Heusler Ni2TiGa [Fm-3m] / r2SCAN / formation enthalpy: -0.6 eV atom⁻¹; vs expt.: formation enthalpy = -170 kJ/mol, or -0.4405 eV/atom (298 K, direct reaction calorimetry)
Sb2AsSe [Cm] / r2SCAN+D4 / formation enthalpy: 0.0 eV atom⁻¹
Fe5Ir4 [I4/mmm] / r2SCAN / formation enthalpy: -0.1 eV atom⁻¹
wurtzite LiBr [P63mc] / HSE06 / formation enthalpy: -1.7 eV atom⁻¹; vs expt.: LiBr (NaCl type, Fm-3m): formation enthalpy = -83.9 kcal/mol (298 K)
CrFeO6Te [P-421m] / r2SCAN+U / formation enthalpy: -1.7 eV atom⁻¹
HgMgP4Si2 [I-4] / r2SCANh / formation enthalpy: -0.3 eV atom⁻¹
Ba6ZrO8 [Fm-3m] / r2SCAN / formation enthalpy: -3.0 eV atom⁻¹
NdB6 [Pm-3m] / r2SCAN / formation enthalpy: -0.5 eV atom⁻¹; vs expt.: formation enthalpy = -327 kJ/mol (at 298 K)
Ca6Pb5 [Immm] / r2SCAN+rVV10 / formation enthalpy: -0.6 eV atom⁻¹
CdGeO3 [C2/c] / r2SCAN / formation enthalpy: -1.6 eV atom⁻¹
Pd2SnBi [Pmmn] / r2SCAN+rVV10 / formation enthalpy: -0.4 eV atom⁻¹
N24V47Zr [Cm] / r2SCAN / formation enthalpy: -1.1 eV atom⁻¹
Zr3C2H [P-3m1], nonmagnetic calculation / r2SCAN / formation enthalpy: -0.8 eV atom⁻¹
Dy2PbTe4 [P2/m] / r2SCAN+rVV10 / formation enthalpy: -1.3 eV atom⁻¹
ordered In1.5Al0.5O3 [Ia-3] / r2SCAN+rVV10 / formation enthalpy: -2.2 eV atom⁻¹
Br5K2Nd [Pnma] / r2SCAN+rVV10 / formation enthalpy: -2.1 eV atom⁻¹
HfTi5C5 [C2/m] / PBEsol / formation enthalpy: -0.9 eV atom⁻¹
BMg2Pt6 [P4/mmm] / revTPSS / formation enthalpy: -0.5 eV atom⁻¹
antiperovskite AlCTb3 / r2SCAN+rVV10 / formation enthalpy: -0.5 eV atom⁻¹
In6O12Re [R-3] / r2SCAN / formation enthalpy: -1.8 eV atom⁻¹
SSn [P21/m] / r2SCAN+rVV10 / formation enthalpy: -0.5 eV atom⁻¹; vs expt.: SSn (Pnma): formation enthalpy = -100 kJ/mol (298 K)
Ag2Ga2S3Te [C2] / r2SCAN / formation enthalpy: -0.5 eV atom⁻¹
orthorhombic AgInS2 / HSE06 / formation enthalpy: -0.6 eV atom⁻¹
CaI3In [Cmcm] / r2SCAN / formation enthalpy: -1.3 eV atom⁻¹